Fe4CuZn5 (P4/mmm); r2SCAN; volume per atom: 12.5 Å3/atom
Ca2ZnFeO6 (R-3); r2SCAN+U; volume per atom: 10.8 Å3/atom
CsFeSbF6 (P1); r2SCAN+U; volume per atom: 18.9 Å3/atom
KOsBr6 (C2/c); r2SCAN+rVV10; volume per atom: 31.0 Å3/atom
PuTcPH2 (Cmcm); r2SCAN; volume per atom: 11.8 Å3/atom
MgZr2Sn (I4/mmm); r2SCAN; volume per atom: 21.7 Å3/atom
Hf2Cu2Be15 (R-3m); r2SCAN; volume per atom: 9.6 Å3/atom
NbCrGaC (P-3m1); r2SCAN; volume per atom: 13.4 Å3/atom
Hf3Ga4 (Cmcm); r2SCAN; volume per atom: 17.9 Å3/atom
CuGa3As2Te2 (P-4m2); r2SCAN+rVV10; volume per atom: 24.6 Å3/atom
Rb2NaVS4 (Fddd); r2SCAN+rVV10; volume per atom: 29.8 Å3/atom
CsRbRhF6 (P3m1); r2SCAN; volume per atom: 17.4 Å3/atom
Ti3Pd5 (Cmmm); r2SCAN; volume per atom: 15.1 Å3/atom
Lu7Pd2Te2 (Imm2); r2SCAN; volume per atom: 25.4 Å3/atom [experiment: volume = 25.34 Å³/atom (diffraction)]
La4Cu (I4/m); r2SCAN; volume per atom: 32.7 Å3/atom
Ba4NiGa3 (Pmm2); r2SCAN; volume per atom: 33.0 Å3/atom
Sc3Ga5 (Pnma); r2SCAN; volume per atom: 18.0 Å3/atom
Mg3Ir4Si (I4/mmm); r2SCAN; volume per atom: 14.0 Å3/atom
KAgCeCl6 (P-31c); r2SCAN+rVV10; volume per atom: 30.2 Å3/atom
C18H28Cl2F10P2Pd (P-1); r2SCAN+rVV10; volume per atom: 10.0 Å3/atom
MnCo2Pt8 (C2/m); r2SCAN; volume per atom: 14.6 Å3/atom
Ba2ScPuO6 (Fm-3m); r2SCAN; volume per atom: 15.2 Å3/atom
Hf3Te4S2 (P3m1); r2SCAN+rVV10; volume per atom: 27.9 Å3/atom
NaLi2TaSe4 (P-42m); r2SCAN+rVV10; volume per atom: 33.8 Å3/atom